Calculated properties

Q: What does DFT (r2SCAN) give for TlAlTiO4 (Imm2)?
A: The r2SCAN gap without the coupling is 3.58 eV.

Q: What does DFT (r2SCAN) give for BaLa2GeN4 (Cmcm)?
A: The r2SCAN gap without the coupling is 0.75 eV.

Q: What does DFT (r2SCAN) give for lanthanum platinum oxide (La2Pt2O7) (Fd-3m)?
A: The r2SCAN gap without the coupling is 1.25 eV.

Q: What does DFT (r2SCAN) give for C5H5CdCl3N4 (P21/c)?
A: The r2SCAN gap without the coupling is 3.41 eV.

Task: estimate the DFT (r2SCAN) result for cesium potassium gold phosphide (Cs2K3AuP2) (P63/mmc).
Answer: r2SCAN gap without the coupling 0.70 eV

Task: estimate the DFT (r2SCAN) result for CsRbSr2Bi2 (P4mm).
Answer: r2SCAN gap without the coupling 1.15 eV

Task: estimate the DFT (r2SCAN) result for alpha-cadmium sulphate.
Answer: r2SCAN gap without the coupling 4.00 eV

Task: estimate the DFT (r2SCAN) result for C4H9ClN2 (C2/c).
Answer: r2SCAN gap without the coupling 4.71 eV

Q: What does DFT (r2SCAN) give for cesium lanthanum gallium chloride (Cs2LaGaCl6) (Fm-3m)?
A: The r2SCAN gap without the coupling is 3.39 eV.

Task: estimate the DFT (r2SCAN) result for Ag2BeGeO4 (I-4).
Answer: r2SCAN gap without the coupling 1.04 eV

Q: What does DFT (r2SCAN) give for the Ba-Sn compound Ba2Sn (Pnma)?
A: The r2SCAN gap without the coupling is 0.25 eV.

Task: estimate the DFT (r2SCAN) result for ordered W0.25Mo0.75Se0.5S1.5 (P3m1).
Answer: r2SCAN gap without the coupling 0.82 eV

Q: What does DFT (r2SCAN) give for RbSbH2Cl8 (P-1)?
A: The r2SCAN gap without the coupling is 2.49 eV.

Q: What does DFT (r2SCAN) give for KNa2IrCl6 (R3)?
A: The r2SCAN gap without the coupling is 2.59 eV.

Q: What does DFT (r2SCAN) give for germania (GeO2) (P6322)?
A: The r2SCAN gap without the coupling is 4.13 eV.
Measurements on GeO2 (rutile, P42/mnm) find a band gap of 4.68 eV (10 K, optical absorption).

Q: What does DFT (r2SCAN) give for the Sr-Y-Ga compound SrYGa (Pnma)?
A: The r2SCAN gap without the coupling is 0.14 eV.

Q: What does DFT (r2SCAN) give for scandium titanium oxide (Sc2Ti2O7) (C2/m)?
A: The r2SCAN gap without the coupling is 4.19 eV.

Q: What does DFT (r2SCAN) give for potassium lithium strontium hydride (KLi2SrH5) (P4/mmm)?
A: The r2SCAN gap without the coupling is 1.16 eV.

Task: estimate the DFT (r2SCAN) result for C14H14BrNO (P-1).
Answer: r2SCAN gap without the coupling 2.13 eV

Q: What does DFT (r2SCAN) give for alpha-cadmium indium selenide?
A: The r2SCAN gap without the coupling is 1.39 eV.
Measurements on CdIn2Se4 (P-42m) find a band gap of 1.55 eV (α, indirect, photoconductivity).

Q: What does DFT (r2SCAN) give for K2MgHF3 (Immm)?
A: The r2SCAN gap without the coupling is 5.49 eV.

Q: What does DFT (r2SCAN) give for zinc platinum oxide (Zn2PtO4) (Imma)?
A: The r2SCAN gap without the coupling is 1.00 eV.

Task: estimate the DFT (r2SCAN) result for Ba2Mg2As2O (C2/m).
Answer: r2SCAN gap without the coupling 1.57 eV

Q: What does DFT (r2SCAN) give for barium titanium arsenide (Ba3TiAs4) (Pnma)?
A: The r2SCAN gap without the coupling is 0.75 eV.

Q: What does DFT (r2SCAN) give for AuAsO4 (C2/c)?
A: The r2SCAN gap without the coupling is 2.37 eV.

Task: estimate the DFT (r2SCAN) result for barium strontium tin selenide (Ba2SrSnSe4) (P2/m).
Answer: r2SCAN gap without the coupling 1.99 eV

Q: What does DFT (r2SCAN) give for CaCuSF (P4/nmm)?
A: The r2SCAN gap without the coupling is 2.09 eV.

Q: What does DFT (r2SCAN) give for Rb3WO3F3 (R3)?
A: The r2SCAN gap without the coupling is 5.02 eV.

Q: What does DFT (r2SCAN) give for C5H8N2O2 (Pnma)?
A: The r2SCAN gap without the coupling is 2.94 eV.

Q: What does DFT (r2SCAN) give for CaYAgS3 (Cmcm)?
A: The r2SCAN gap without the coupling is 2.02 eV.

Task: estimate the DFT (r2SCAN) result for strontium lead oxide (Sr2Pb3O8) (C2/m).
Answer: r2SCAN gap without the coupling 1.66 eV

Task: estimate the DFT (r2SCAN) result for Ca6AsP2I3 (C2/m).
Answer: r2SCAN gap without the coupling 1.89 eV